According to r²SCAN, BrClHNa (space group Cm, monoclinic) ((100) in-plane biaxial strain of -0.75%) has an a of 7.636 Å, a lattice parameter b of 4.361 Å, a length of lattice vector c of 6.628 Å, a density ρ of 2.253 g/cm³ and a ⟨dNN⟩ of 1.904 Å. According to SCAN+rVV10, ordered In₀.₆Al₀.₄As (space group R3m, rhombohedral) has an atomic volume of 25.8 Å^3/atom. According to GGA-PBEsol, SrSnO3 (space group Imma) (+0.75% shear strain between [010] and [100]) has a static dielectric constant ε0 of 19.6. As measured, unstrained SrSnO3 (Pnma) has a static permittivity of 12 (ceramic). At the PET-OMAD-S (machine-learned potential) level, BaCd₂Cs₂Se₄ (space group C2/m, monoclinic) (+1.2% axial strain in the [100] direction) shows an atomic volume of 34.4 Å^3/atom. At the GGA-PBEsol level, CdSe₂Sn (space group P4/mmm, tetragonal) (at the lattice parameters of CdPbSe₂) shows a lowest optical-branch frequency at the BZ center (negative for an imaginary mode) of 30.43 1/cm. At the PBEsol+SOC level, FeHf₂Mn₃ (space group R3̄m, rhombohedral) (+2% axial strain in the [0001] direction) shows a net magnetization of 0.51 μB/atom. According to GGA-PBEsol, Ag₂Cl₆GeSr (space group R3, rhombohedral) (remark: without LO-TO splitting) has a highest-frequency Γ mode without LO–TO splitting of 232 1/cm. At the DD-r2SCANH level, CdI2-type S₂Si (under +2.4% shear between [112̄0] and [0001]) shows a calculated Eg^dir of 3.136 eV. At the PET-OMAD-S (machine-learned potential) level, Cd₃SeTe₃Zn (space group R3m, rhombohedral) shows an E_form of -0.42 eV atom⁻¹. According to LDA, Al₄P₅Sc (space group I4̄, tetragonal) has an atomic volume of 20.9 Å^3/atom. At the r²SCAN level, GaNaSTe (space group Cc, monoclinic) shows a static dielectric constant ε0 of 9.5. According to PET-OMat-S+D3(BJ) (machine-learned potential), delafossite CuGaO₂ (external pressure of 7.5 GPa) has an atomic volume of 10.6 Å^3/atom. Measurements on CuGaO2 (R-3m) at ambient pressure find a volume of 11.32 Å³/atom (diffraction). According to r²SCAN, InVO4 (space group Cmcm) (-0.8% uniaxial strain along [100]) has an atomic volume of 13.5 Å^3/atom. In experiments on unstrained InVO4 (Cmcm), the volume is 13.53 Å³/atom (diffraction). According to PET-OMat-S (machine-learned potential), Al₃B₂InSb₆ (space group P3m1, trigonal) has an E_form of 0.22 eV atom⁻¹. According to GGA-PBEsol, KLiSe (space group P6̄m2, hexagonal) has an orientationally averaged refractive index in the long-wavelength limit of 1.994 and a double refraction (ne − no) of -0.009. At the HSE level, MgRu₂V (space group Fm3̄m, cubic) (external pressure of 10 GPa) shows a lowest optical-branch frequency at the BZ center (negative for an imaginary mode) of 169.9 1/cm. According to r2SCAN+D3(BJ), S₂Ta (space group R3̄m, rhombohedral) ((0001) in-plane biaxial strain of -0.8%) has an a of 3.335 Å, a length of lattice vector c of 18.18 Å, a density ρ of 6.970 g/cm³, a ⟨dNN⟩ of 2.459 Å, a d_min(S–first shell) of 2.459 Å and a longest S bond length in the first coordination shell of 2.459 Å. When unstrained S2Ta (trigonal) is measured, the density is 7.1 g/cm³ (powder, pyknometric). At the r²SCAN level, In₃Ni₂ (space group P3̄m1, trigonal) ((112̄0) biaxial strain, ε∥ = +2%, ε⊥ = 0) shows a ⟨dNN⟩ of 2.661 Å, a d_min(In–first shell) of 2.656 Å and a longest In bond length in the first coordination shell of 3.213 Å. At the MACE-MPA-0 (machine-learned potential) level, Si5CGe4 (space group I-4m2) (at 12 GPa) shows a lowest optical-branch frequency at the BZ center (negative for an imaginary mode) of 69.55 1/cm. According to PET-OMAD-S+D3(BJ) (machine-learned potential), Li2MgZrSe4 (space group P2/m) has a lowest optical-branch frequency at the BZ center (negative for an imaginary mode) of 64.81 1/cm. According to HSE, Al₄AuZn (space group I4₁/amd, tetragonal) (at the lattice parameters of NiZnAl₄) has a calculated VBM–CBM gap of 0.00 eV. According to r²SCAN, AuGa₂ (space group Ibam, orthorhombic) has a density of states within about 0.2 eV of the Fermi energy of 0.303 states/eV per atom. At the LDA level, Ba₂Bi₃ (space group Immm, orthorhombic) ((001) in-plane biaxial strain of -1%) shows a density of states within about 0.2 eV of the Fermi energy of 0.461 states/eV per atom. At the r²SCAN level, Al₂GaIn₂N₅ (space group Cm, monoclinic) shows an atomic volume of 12.5 Å^3/atom.